Task: estimate the OFR2 result for cubic diamond (C).
Answer: bulk modulus B<sub>0</sub> 433 GPa
In the lab, it shows a bulk modulus of 442 GPa (cubic, 298 K).

Task: estimate the optB86b-vdW result for C15 NbCr<sub>2</sub> (space group Fd-3m).
Answer: bulk modulus B<sub>0</sub> 238 GPa
In experiments on it, the bulk modulus is 229.4 GPa (experiment quoted from Chu et al. 1995).

Task: estimate the rev-vdW-DF2 result for rock-salt PbTe.
Answer: bulk modulus B<sub>0</sub> 41 GPa
When PbTe (Fm-3m) is measured, the bulk modulus is 40.9 GPa (cubic, 302 K).

Task: estimate the revPBE+D3 result for karrooite (MgTi2O5) (space group Cmcm).
Answer: bulk modulus B<sub>0</sub> 165 GPa
Measurements on it find a bulk modulus of 158 GPa (karrooite, pseudobrookite type, disordered cations, isothermal, K' fixed at 4, high-pressure X-ray diffraction).

Task: estimate the MS2 result for wurtzite ZnS.
Answer: bulk modulus B<sub>0</sub> 80 GPa
As measured, it has a bulk modulus of 76 GPa (single crystal).

Task: estimate the PBE+D3 result for hcp Ti.
Answer: bulk modulus B<sub>0</sub> 121 GPa
Experimentally, it has a bulk modulus of 105.1 GPa (isothermal).

Task: estimate the BLYP, Reuss's bound, as under hydrostatic pressure result for zircon-type TmPO<sub>4</sub>.
Answer: bulk modulus B<sub>0</sub> 130 GPa
In experiments on TmPO4 (I41/amd), the bulk modulus is 144 GPa (zircon, 300 K, high-pressure XRD).

Q: What does HSE06 give for rock-salt CaO?
A: The bulk modulus B<sub>0</sub> is 114 GPa.
When it is measured, the bulk modulus is 105.9 GPa (lime, adiabatic, ultrasonic).

Q: What does LDA, Reuss's bound, as under hydrostatic pressure give for Ca2N (space group R-3m)?
A: The bulk modulus B<sub>0</sub> is 36 GPa.
Measurements on it find a bulk modulus of 45 GPa (synchrotron powder XRD in a diamond-anvil cell at room temperature).

Task: estimate the r2SCAN+rVV10 result for AlB2-type MgB<sub>2</sub>.
Answer: bulk modulus B<sub>0</sub> 154 GPa
In the lab, it shows a bulk modulus of 155 GPa (hexagonal MgB2 (AlB2 type), powder, 300 K, synchrotron x-ray diffraction in diamond anvil cell).

Q: What does r²SCAN give for orthorhombic FeSiO<sub>3</sub> (space group Pbca)?
A: The bulk modulus B<sub>0</sub> is 88 GPa.
In experiments on it, the bulk modulus is 101 GPa (ferrosilite (orthopyroxene)).

Task: estimate the HSE06+D3 result for monoclinic Ca<sub>4</sub>GdO(BO<sub>3</sub>)<sub>3</sub> (space group Cm).
Answer: bulk modulus B<sub>0</sub> 112 GPa